Calculated properties

Task: estimate the GGA-PBEsol result for L12 PtCo3.
Answer: elastic constant C12 193.3 GPa, elastic constant C44 164.2 GPa, largest spin moment on one atom 1.730 μB, Poisson's ratio (Hill average) 0.294, longitudinal speed of sound in a polycrystal 5.412 km/s and transverse speed of sound in a polycrystal 2.922 km/s

Q: What does RPA@r2SCAN give for TaS2 [Fmm2] (started as Cmm2)?
A: The energy of formation is -1.24 eV/atom.
Experimentally, TaS2 (hexagonal) has a formation enthalpy of -354 kJ/mol (298 K).

Q: What does OFR2 give for the Pd-Fe-Al compound Pd6FeAl2 [Fmmm]?
A: The computed band gap is 0.00 eV.

Q: What does DSH give for NaAgTlPO4 [I-4]?
A: The computed band gap is 5.34 eV.

Task: estimate the HSE result for CaNi2Sb2 (calcium nickel antimonide) [I4/mmm] (remark: doubtful: it includes the strain energy of another functional's geometry).
Answer: energy of formation -0.57 eV/atom

Q: What does r2SCAN+D3(BJ) give for TiNb3W3Al [R3] (+0.75% uniaxial strain along [11-20])?
A: The density of states within about 0.2 eV of the Fermi level is 0.554 states/eV per atom.

Task: estimate the PET-MAD-S 1.6 (machine-learned potential) result for the Ta-Nb-W-Ru compound TaNbWRu3 [P4mm].
Answer: bulk modulus 213 GPa

Q: What does HSE give for Ca3Ti2O7 [Cmc21] (at 10 GPa)?
A: The computed smallest direct gap is 4.158 eV.
In the lab, Ca3Ti2O7 (Cmc21) at ambient pressure shows a band gap of 3.94 eV (single crystal, 300 K, optical absorption).

Task: estimate the N12 result for SrIrPdO6 (strontium iridium palladium oxide) [P312].
Answer: net moment 0.33 μB/atom

Task: estimate the HSE result for CaSnCl4 (calcium tin chloride) [C2/m] (+3.6% biaxial strain parallel to (100)).
Answer: computed smallest direct gap 3.901 eV

Q: What does HSE give for Pb3CdSnTe5 (lead cadmium tin telluride) [R3m]?
A: The computed band gap is 0.74 eV.

Q: What does optB88-vdW give for T′-phase lanthanum copper oxide (+0.8% biaxial strain parallel to (100))?
A: The density of states within about 0.2 eV of the Fermi level is 0.161 states/eV per atom.

Task: estimate the GGA-PBEsol result for Pb4SSe2Te [Fmmm] (remark: doubtful).
Answer: extinction coefficient at 589 nm 3.697

Task: estimate the HSE result for hexaindium heptasulfide [P21/m] ((001) plane strained biaxially by +1.5%, remaining dimensions unchanged).
Answer: computed band gap 0.99 eV
In the lab, unstrained In6S7 (P21/m) shows a band gap of 0.93 eV (optical band-edge spectroscopy).

Q: What does r²SCAN give for SrCd2As2 (strontium cadmium arsenide) [P-3m1] (+1.6% strain applied along the [0001] axis)?
A: The mean transverse strain is -0.318 %.

Task: estimate the rev-vdW-DF2 result for Cs2RbIrO6 (cesium rubidium iridium oxide) [Fm-3m].
Answer: volume 19.2 Å³/atom

Task: estimate the HSE12s result for UCu2Sn2 [P4/nmm].
Answer: density of states within about 0.2 eV of the Fermi level 0.271 states/eV per atom, spin polarisation near the Fermi level 10.71 % and largest spin moment on one atom 2.811 μB

Q: What does HISS give for a 2D form of NpSO5 (ε_biax = +2.4% in plane)?
A: The largest spin moment on one atom is 0.792 μB.

Task: estimate the DFT-LDA result for Pb2CdBr6 (lead cadmium bromide) [P-31m] (remark: without LO-TO splitting).
Answer: top optical phonon 153 cm-1

Task: estimate the HISS+SOC result for C6H5BrN2 [P-1] (pressure: 2 GPa) (remark: doubtful).
Answer: mean electron mass 3.46 m_e

Q: What does GGA-PBEsol give for the Mg-Ag-Cd compound Mg2Ag3Cd3 [P-6m2] (uniaxially strained by +1.6% along [1-100], zero transverse strain)?
A: The density of states within about 0.2 eV of the Fermi level is 0.305 states/eV per atom, the energy relative to the unstrained cell is 1.497 meV/atom and the uniaxial stress, positive in tension is 1.828 GPa.

Q: What does r²SCAN give for PtPd2NiGe4 (platinum palladium nickel germanide) [Pm]?
A: The density of states within about 0.2 eV of the Fermi level is 0.284 states/eV per atom.

Q: What does GGA-PBEsol give for AgNiF4 (silver nickel fluoride) [P21/c] (AFM ↑↑↓↓)?
A: The net moment is 0.00 μB/atom.

Q: What does DFT-LDA give for Cs4TaNb3N8 (cesium tantalum niobium nitride) [P-4]?
A: The mean electron mass is 0.40 m_e.

Task: estimate the DFT-LDA result for Ga4AlP3As2 [Imm2] (remark: doubtful: it includes the strain energy of another functional's geometry).
Answer: energy of formation -0.40 eV/atom

Q: What does DFT-LDA give for BaAuSn3 [I4mm]?
A: The density of states within about 0.2 eV of the Fermi level is 0.303 states/eV per atom.

Q: What does BEEF-vdW give for the V-Co-Mg compound V2CoMg [F-43m]?
A: The bulk modulus is 127 GPa.

Q: What does HSE give for AgAlOSe [P4/nmm]?
A: The density of states within about 0.2 eV of the Fermi level is 0.068 states/eV per atom.

Q: What does HSE give for the V-Cu compound V7Cu [I4/mmm]?
A: The volume is 12.9 Å³/atom.

Q: What does rVV10 give for C14H16Cl2N2O6 [P-1] (+1.2% biaxial strain parallel to (100))?
A: The volume is 9.6 Å³/atom.
Experimentally, unstrained C14H16Cl2N2O6 (P-1) has a volume of 9.91 Å³/atom (180 K, diffraction).

Q: What does PBEsol+DMFT give for CuAl2-type iron digermanide (uniaxially strained by +1.5% along [001], zero transverse strain)?
A: The computed band gap is 0.00 eV.
As measured, unstrained FeGe2 (I4/mcm) has a band gap of 0 eV (metallic, no gap).

Q: What does r²SCAN give for the Ta-Ni compound Ta3Ni [Pm-3n] (using the Ta3Pd cell parameters)?
A: The net moment is 0.00 μB/atom.